DFT results

| crystal | symmetry | case | measured | method | result |
|---|---|---|---|---|---|
| RaSi2O3S2 | Cmc21 | - | - | r2SCAN+rVV10 | density ρ 3.79 g/cc; ΔE vs. competing phases 114 meV/atom; cohesive energy per atom 5.67 eV/atom |
| B20 AlPd | - | compare: mixture | - | PBEsol | DFT energy gap at the PBEsol level 0.00 eV |
| IrLu₅Pb₂ | Cmcm | - | - | r2SCAN | magnetic moment per atom 0.00 μB/atom |
| F₁₅Mn₄ | P1 | - | - | r2SCAN+U | density ρ 3.55 g/cc; ΔE vs. competing phases 43 meV/atom |
| Be₅Co₂Fe₈Si₅ | I4/m | - | - | r2SCAN | enthalpy of formation -0.23 eV/atom |
| AgO₃V | Pbcm | - | AgO3V (C2/c): volume 14.08 Å³/atom (diffraction) | PBE | volume per atom 20.9 Å3/atom |
| Br₅Hg₃I | Cmc2₁ | - | - | r2SCAN+rVV10 | density ρ 6.33 g/cc; ΔE vs. competing phases 2 meV/atom; cohesive energy per atom 1.74 eV/atom |
| Ca₂MnO₄ | Cmce | - | - | r2SCAN+U | volume per atom 11.5 Å3/atom |
| βII-Li₃O₄V | - | - | - | r2SCAN+rVV10 | magnetic moment per atom 0.00 μB/atom |
| Cu₂Sn₂Th | P2₁/m | - | - | r2SCAN | magnetic moment per atom 0.00 μB/atom |
| C₂FGd₄N | R-3m | - | - | r2SCAN | computed energy band gap 0.00 eV |
| GdPdBi | F-43m | - | - | PBE | enthalpy of formation -0.94 eV/atom |